Calculated properties

crystal  symmetry  system  theory  remark  ionization potential (IP) [eV]  measured
ZnSiN2  P3m1  (11-20)-oriented surface, slab thickness = 9.1 Å  GGA-PBE  -  5.1  -
SnO  Pmn21  sheet, 3-layer-thick film  HSE06@PBE  -  5.7  SnO (P4/nmm): ionisation energy = 4.65 eV (film, p-type, measured in air, photoelectron spectroscopy in air)
HfSiO4  I41/amd  (110)-oriented surface, slab thickness = 9.3 Å  PBE0@PBE  -  9.6  -
corundum-type In2O3  -  (0001)-oriented surface, slab thickness = 9.7 Å  GGA-PBEsol  -  6.6  In2O3 (Ia-3): ionisation energy = 8.15 eV
ZnCd2Hg3S3Te3  Cm  (010)-oriented surface, slab thickness = 6.5 Å  GGA-PBEsol  -  5.3  -
GaBP2  R3m  (11-20)-oriented surface, slab thickness = 7.1 Å  HSE06@PBE  -  5.8  -
diamond-cubic Ge  Fd-3m  (111) surface, 10.0 Å film, hydrogen-capped  LDA  -  4.0  -
zinc-blende MgTe  -  (110)-oriented surface, slab thickness = 9.2 Å  GGA-PBE  -  5.9  -
GaAl4P5  Imm2  (100)-oriented surface, slab thickness = 7.8 Å  HSE06@PBE  -  6.2  -
rutile TiO2  P42/mnm  (110)-oriented surface, slab thickness = 6.4 Å  LDA  -  7.8  ionisation energy = 8.2 eV ((110) face)
Sc2TaNbO8  Cmmm  (010)-oriented surface, slab thickness = 6.9 Å  r²SCAN+D3(BJ)-ATM  -  7.3  -
SnO2  P3121  (0001) surface, 10.4 Å film  HSE06@PBE  -  8.7  SnO2 (rutile, P42/mnm): ionisation energy = 8.5 eV
beta-Ga2O3  -  (110)-oriented surface, slab thickness = 12.0 Å  GGA-PBE  doubtful: the cells may differ in a second way, such as a distortion that only some of them made, so their differences needn't come from the stated change  6.8  -
InAlO3  R3c  (11-20)-oriented surface, slab thickness = 7.7 Å  revPBE+D3(BJ)  -  6.3  -
Sb6SSe4Te4  Cm  sheet, 2 layers  r²SCAN+D3(BJ)  doubtful  5.3  -
ZrTiO4  P21/m  (010)-oriented surface, slab thickness = 5.4 Å  GGA-PBEsol  -  7.3  -
TiSiC2  R3m  (11-20)-oriented surface, slab thickness = 6.3 Å  GGA-PBEsol  -  4.3  -
BiSb3Se6  -  sheet  HSE  -  5.9  -
InAl4P3As2  R3m  (11-20)-oriented surface, slab thickness = 4.0 Å  r²SCAN+rVV10  -  6.0  -
NiO  P42/mmc  (101)-oriented surface, slab thickness = 12.1 Å  PBEsol+U  -  6.1  NiO (Fm-3m): ionisation energy = 5.4 eV
In2AlAs3  Imm2  (100)-oriented surface, slab thickness = 6.3 Å  PBE+D3(BJ)  -  5.0  -
Bi2Sb2Te5Se  -  sheet  PW91  doubtful  4.9  -
LaCuOSe  P4/nmm  (100)-oriented surface, slab thickness = 8.1 Å  HSE  -  4.3  -
Sn2Ge2Te3Se  -  sheet  r²SCAN  doubtful  4.0  -
InGaAlAs3  -  (010) film, ~10 Å thick ({100} of the parent tetragonal lattice), outermost As replaced by Sb  PBE+D3  -  4.4  -
BiSi2NbO8  I-4m2  (100)-oriented surface, slab thickness = 10.3 Å  GGA-PBE  -  6.5  -
Sr2HfSnO6  I4/m  (100)-oriented surface, slab thickness = 11.3 Å  r²SCAN+D3(BJ)  -  6.3  -
rock-salt NaBr  Fm-3m  (110) surface, 8.5 Å film  HSE  -  6.9  -
YNbO4  P2/c  (001)-oriented surface, slab thickness = 5.3 Å  GGA-PBEsol  -  7.3  -
thenardite (Na2SO4)  -  (001)-oriented surface, slab thickness = 9.3 Å  WC  -  6.8  -
Na2ThF6  P-62m  (10-10) surface, 10.4 Å film  GGA-PBEsol  -  7.9  -
cristobalite-like GeSe2  I-42d  (110)-oriented surface, slab thickness = 10.2 Å  r²SCAN  -  6.3  -